According to r²SCAN, NaTaO3 (R-3) has an enthalpy of formation of -2.9 eV atom⁻¹. When NaTaO3 (orthorhombic perovskite, Pnma) is measured, the formation enthalpy is -1378 kJ/mol, or -2.856 eV/atom (powder, 298 K, oxide melt solution calorimetry with thermochemical cycle). According to HSE, KTaS3 (Cmc21) has a calculated electronic band gap of 1.8 eV.